DFT results

V$_6$InGa in Pm$\bar{3}$
functional: DFT-r2SCAN
volume: 15.0 Å³ per atom

CsAgOsBr6 in P312
functional: r²SCAN+rVV10
volume: 36.7 Å³ per atom

SmBiO$_2$Br$_2$ in P4mm
functional: r²SCAN+rVV10
volume: 20.4 Å³ per atom

Ti3V3Pt2 in Pmm2
functional: DFT-r2SCAN
volume: 14.7 Å³ per atom

Y$_2$Cu in Pnma
functional: DFT-r2SCAN
volume: 24.8 Å³ per atom

LiTh$_2$Ir$_4$Si$_3$ in P$\bar{4}$m2
functional: DFT-r2SCAN
volume: 17.2 Å³ per atom

Ga$_3$Sn(BO$_3$)$_4$ in R32
functional: DFT-r2SCAN
volume: 9.6 Å³ per atom

Tl$_3$U$_3$VS$_8$ in R$\bar{3}$m
functional: r²SCAN+rVV10
volume: 26.7 Å³ per atom

K$_2$NdTmS$_4$ in P2/m
functional: r²SCAN+rVV10
volume: 26.1 Å³ per atom

CsK$_2$At$_3$ in P$\bar{3}$m1
functional: r²SCAN+rVV10
volume: 50.5 Å³ per atom

SrZn$_3$In$_9$ in C2/m
functional: DFT-r2SCAN
volume: 24.5 Å³ per atom

Ni$_{15}$Cu$_4$Ge in P4/mmm
functional: DFT-r2SCAN
volume: 10.8 Å³ per atom

Na$_2$Tl$_2$B$_{10}$O$_{17}$ in C2/c
functional: DFT-r2SCAN
volume: 12.0 Å³ per atom
lab value: volume 11.89 Å³/atom (diffraction)

K$_3$NbBr$_2$Cl$_6$ in C2/m
functional: r²SCAN+rVV10
volume: 31.6 Å³ per atom

EuRh$_3$B$_2$ in P6/mmm
functional: DFT-r2SCAN
volume: 13.3 Å³ per atom
lab value: volume 13.03 Å³/atom (diffraction)

MnNiSi in P$\bar{6}$2m
functional: DFT-r2SCAN
volume: 12.1 Å³ per atom

Ti$_2$Pd$_3$Al in Cmmm
functional: DFT-r2SCAN
volume: 15.1 Å³ per atom

Fe$_8$Co$_2$Si in C2/m
functional: DFT-r2SCAN
volume: 11.5 Å³ per atom

CeThN$_2$Te in I4mm
functional: DFT-r2SCAN
volume: 21.3 Å³ per atom

double perovskite LiSr$_2$ReO$_6$ in Fm$\bar{3}$m
functional: DFT-r2SCAN
volume: 12.1 Å³ per atom

ZnAlB in P$\bar{3}$m1
functional: DFT-r2SCAN
volume: 12.0 Å³ per atom

La$_4$Rh$_3$Ge in Pmm2
functional: DFT-r2SCAN
volume: 24.5 Å³ per atom

K$_2$AgVCl$_6$ in I4/m
functional: r²SCAN+U+rVV10
volume: 24.6 Å³ per atom

Cr$_2$Se$_3$ in C2/m
functional: DFT-r2SCAN
volume: 20.0 Å³ per atom
lab value: Cr2Se3 (R-3): volume 19.49 Å³/atom (diffraction)

Rb$_3$MnSc$_3$Te$_8$ in R$\bar{3}$m
functional: r²SCAN+rVV10
volume: 34.5 Å³ per atom

Y$_2$Ge$_2$O$_7$ in P$\bar{1}$
functional: DFT-r2SCAN
volume: 12.8 Å³ per atom
lab value: Y2Ge2O7 (P43212): volume 13.01 Å³/atom (295 K, diffraction)

SrSiF in R-3m
functional: DFT-r2SCAN
volume: 20.1 Å³ per atom

Hf$_5$TiRu$_4$ in P4/mmm
functional: DFT-r2SCAN
volume: 17.4 Å³ per atom

CsScV2O7 in C2
functional: DFT-r2SCAN
volume: 18.7 Å³ per atom

BiFeO$_3$ in R$\bar{3}$
functional: r²SCAN+U
volume: 15.6 Å³ per atom
lab value: BiFeO3 (R3c): volume 12.46 Å³/atom (298 K, diffraction)

ScRu$_2$Al$_{10}$ in Cmcm
functional: DFT-r2SCAN
volume: 15.8 Å³ per atom

Sr$_2$CaPd$_3$Sb$_4$ in P$\bar{4}$m2
functional: r²SCAN+rVV10
volume: 25.2 Å³ per atom